Compound  Symmetry  System  Functional  Remark  Result  lab value
In$_{4}$P$_{2}$AsSb  No. 25  -  PET-OMat-S (machine-learned potential)  -  cell volume per atom 29.6 A^3/atom  -
rock-salt AgCl  -  -1% biaxial strain in the (111) plane  PBE+D3(BJ)  -  cell volume per atom 21.1 A^3/atom  unstrained AgCl (Fm-3m): volume = 21.33 Å³/atom (diffraction)
ZrSnSi$_{2}$O$_{8}$  No. 71  -4.5% biaxial strain in the (001) plane  HSE06@PBE  -  calculated min. direct gap 5.519 eV  -
Sn2Ge5Si  P3m1  -  DFT (LDA)  doubtful: it includes the strain energy of another functional's geometry  E$_{form}$ 0.08 eV atom⁻¹  -